DFT results

At the GGA-PBEsol level, InAlN2 [P3m1] shows a V/N of 12.9 Å3/atom.
At the HSE level, SrMgAg5 [I-4m2] (uniaxial strain ε = +1.5% along [001]) shows a V/N of 21.5 Å3/atom.
At the GGA-PBEsol level, LaCoNiGa5 [Imm2] shows a V/N of 16.5 Å3/atom.
At the SevenNet-l3i5+D3(BJ) (machine-learned potential) level, anhydrous copper nitroprusside (FeCuC5N6O) (biaxial ε_∥ = +2.4%, (001) plane) (remark: doubtful: it relaxed to a cell whose proportions differ from the given one's by over 8%) shows a V/N of 18.8 Å3/atom.
According to r²SCAN, CdHg3Te4 [Amm2] has a V/N of 37.4 Å3/atom.
According to r²SCAN, TlInSeCl6 [I-4] (uniaxial strain ε = -0.8% along [001]) has a V/N of 27.0 Å3/atom.
According to HISS, Pd2CuSn4 [R-3m] (P = 2 GPa) has a V/N of 20.1 Å3/atom.
At the MACE-MPA-0 (machine-learned potential) level, Z phase (TaCrN) shows a V/N of 11.2 Å3/atom.
At the GGA-PBEsol level, Co2ZrGe2 [I4/mmm] (biaxial ε_∥ = +0.8%, (110) plane) shows a V/N of 14.3 Å3/atom.
When ZrAs (P63/mmc) at ambient pressure is measured, the volume is 20.16 Å³/atom (diffraction). According to PET-OMAD-S (machine-learned potential), TiP-type ZrAs (P = 2.5 GPa) has a V/N of 19.5 Å3/atom.
At the SG4 level, MgCu4Tl [F-43m] shows a V/N of 14.4 Å3/atom.
At the SevenNet-0 (machine-learned potential) level, La5TiIn2N2 [I4/mmm] shows a V/N of 24.7 Å3/atom.